Computed values

Within r²SCAN+rVV10, a two-dimensional structure of monoclinic InSe (C2/m) (number of layers: 3) is found to have an EA of 4.1 eV. In the lab, InSe (layered, R3m) shows an electron affinity of 4.45 eV (few layers).
The (010) surface plane of AgCuGeSe3 (Cm) (8.2 Å thick) was studied in DFT-PBE, where its EA equals 4.6 eV.